C10H8I2N2Pd (C2/c): theory against experiment

### Volume
| source | value | notes |
|---|---|---|
| measured | 13.17 Å³/atom | 293 K, diffraction |
| rVV10 | 12.74 Å³/atom | calculated |
| r²SCAN+rVV10 | 12.55 Å³/atom | calculated |